HSE06 predicts that a CuPd₂V(110) slab [#123] (7.7 Å slab) (remark: doubtful: it includes the strain energy of another functional's geometry) has a surface energy of 1.6 J/m2. PET-OMat-S (machine-learned potential) gives a L21 SnCo₂Ti(110) slab (8.5 Å slab) a surface energy of 1.5 J/m2. GGA-PBEsol predicts that a Zn₃Sr(112̄0) slab [#166] (8.6 Å slab) has a surface energy of 0.9 J/m2. r²SCAN predicts that a SnCu₂In₂(001) slab [#15] (5.7 Å slab) has a surface energy of 0.6 J/m2. GGA-PBEsol gives a Ba₂CdAsBi(110) slab [#36] (18.3 Å slab) a surface energy of 0.7 J/m2. MEAM (force field) predicts that a PtFe₂(001) slab [#141] (11.3 Å slab) has a surface energy of 2.8 J/m2. GGA-PBEsol predicts that a Cu₅Co₃(112̄0) slab [#166] (6.2 Å slab) has a surface energy of 2.2 J/m2. HSE06 gives an InHf₂N(112̄0) slab [#160] (4.8 Å slab) (remark: doubtful: it includes the strain energy of another functional's geometry) a surface energy of 1.8 J/m2. SevenNet-0 (machine-learned potential) predicts that an Y₃As₂Bi(101̄0) slab [#164] (7.2 Å slab) has a surface energy of 1.3 J/m2. GGA-PBEsol gives an InZnScMg(110) slab [#216] (7.2 Å slab) a surface energy of 1.0 J/m2. r²SCAN+rVV10 gives a SnPbSTe(010) slab [#8] (4.3 Å slab) a surface energy of 0.3 J/m2. SevenNet-0 (machine-learned potential) gives an InCuNi₂(100) slab [#139] (5.8 Å slab) a surface energy of 1.3 J/m2. PET-OMat-S (machine-learned potential) predicts that a Pt₆Fe₇(101̄1) slab [#166] (12.2 Å slab) has a surface energy of 2.0 J/m2. PBEsol+D3 gives the (11-20) surface of InGa4Bi [P6/mmm] (4.7 Å film) (remark: doubtful: it includes the strain energy of another functional's geometry) a surface energy of 0.7 J/m2. GGA-PBEsol gives a PdPt₄Fe₅(110) slab [#123] (7.6 Å slab) a surface energy of 2.5 J/m2. Experiment gives Na (Im-3m) a mean surface energy of 0.234 J/m² (estimated from the liquid's surface energy at the melting point). r²SCAN gives a body-centered cubic sodium(111) slab (9.6 Å slab) a surface energy of 0.3 J/m2. r²SCAN predicts that a PtLa₂As₂(101̄0) slab [#194] (11.3 Å slab) has a surface energy of 1.3 J/m2. HSE06 gives a Zn₂IrY₈(110) slab [#12] (14.5 Å slab) (remark: doubtful: it includes the strain energy of another functional's geometry) a surface energy of 1.0 J/m2. PET-OMat-S (machine-learned potential) predicts that a PtYbSb(110) slab [#216] (9.2 Å slab) has a surface energy of 1.1 J/m2. GGA-PBEsol gives a NaCl-type radium oxide(110) slab (22.1 Å slab) a surface energy of 0.7 J/m2. PBEsol+D3(BJ) predicts that an Al₄P₂AsSb(112̄0) slab [#156] (6.0 Å slab) (remark: doubtful: it includes the strain energy of another functional's geometry) has a surface energy of 1.0 J/m2. GAM predicts that the (11-20) surface of RbCaCO3F [P-6m2] (7.7 Å film) (remark: doubtful: it includes the strain energy of another functional's geometry) has a surface energy of 0.4 J/m2. LDA gives a RbGeO₆I(112̄0) slab [#149] (10.1 Å slab) (remark: doubtful: it includes the strain energy of another functional's geometry) a surface energy of 1.0 J/m2. SevenNet-l3i5 (machine-learned potential) gives a Ni₃Y₂B₆(010) slab [#65] (4.3 Å slab) a surface energy of 2.4 J/m2.